Simulation summary

ZnSnPAs (Pmm2), Si substituting for As, 12.5% Si / DFT-PBE / lattice parameter a: 4.101 Å / b-axis length: 4.126 Å / c lattice constant: 5.797 Å / avg. dopant–NN distance (4 neighbors): 2.490 Å / volumetric strain based on volume per atom: -0.484 %
(11-20)-oriented trigonal ordered Mg0.75Zn0.25O surface (P3m1), 8.2 Å thick film / WC / ionization potential: 5.3 eV
rhombohedral Hg2PBr (R3m), freestanding sheet, 2L / DFT (LDA) / average DOS within approximately ±0.2 eV of the Fermi level: 0.121 states/eV per atom
perovskite MgKF3, Sb-on-Mg substitution (Sb_Mg), 1-in-7 replacement / revPBE / total magnetization of the cell: 1 Bohr magnetons / maximum spin magnetic moment on a single atom: 0.604 Bohr magnetons
InP, (110)-oriented slab, ≈8 Å thick, P → N substitution at the outermost P sites / DFT-PBE / calculated minimum direct band gap: 0.283 eV
tetragonal Ca2AsH (P4/mmm), neutral missing H atom (v_H), 32 atoms/cell / DFT-PBE / total magnetization of the cell: 1 Bohr magnetons / maximum spin magnetic moment on a single atom: 0.028 Bohr magnetons
Ge3N4, (0001)-oriented slab, ≈8 Å thick, N → P substitution at the outermost N sites / RPBE / ionization potential: 5.4 eV
orthorhombic ordered Sn0.5Si0.5O2 (Cmmm) / DFT-PBEsol / static εr: 13
(110)-oriented zinc-blende Si0.5Ge0.5 surface, 15.9 Å layer with hydrogen surface passivation / HSE06@PBE / calculated VBM–CBM gap: 1.5 eV [measured: Si0.5Ge0.5 (alloy, amorphous): optical gap 1.43 eV (film, hydrogenated a-Si,Ge:H, about 50 at.% Ge, magnetron sputtered, Tauc plot)]
rhombohedral TaAgO3 (R-3c) / DFT (r2SCAN) / atomic volume: 12 A^3/atom [measured: TaAgO3 (R3c): volume 12.10 Å³/atom (diffraction)]
GaTiCl6, freestanding sheet / hybrid DFT (HSE06) / electron affinity (EA): 4.7 eV
rhombohedral CrTiI6 (R3), freestanding sheet, 2L / PBE+D3(BJ) / cleavage energy Ecl: 0.3 J/m2